DFT results

[rev-vdW-DF2] ordered MoS₀.₅Te₁.₅ (space group P3m1): volume = 23.2 Å³/atom
[PBE+D3(BJ)] Li₂CaSnO₄ (space group P3̄m1): volume = 12.9 Å³/atom
[SevenNet-l3i5 (machine-learned potential)] Ga₂InBAs₄ (space group Pm), (001) in-plane biaxial strain of +1.2%: volume = 22.7 Å³/atom
[PBE] B1 NaF: volume = 13.0 Å³/atom; vs measured: volume = 12.44 Å³/atom (303 K, diffraction)
[PBE] TaTiSi₂ (space group Cmmm): volume = 15.4 Å³/atom
[PBE] ordered Hf₀.₇₅Zr₀.₂₅N (space group Imm2), +1% [010] uniaxial strain: volume = 11.9 Å³/atom
[LDA] In4PAs3 (space group Pmm2): volume = 26.6 Å³/atom
[PBE] Pr₂Ni₂In (space group P4/mbm): volume = 22.1 Å³/atom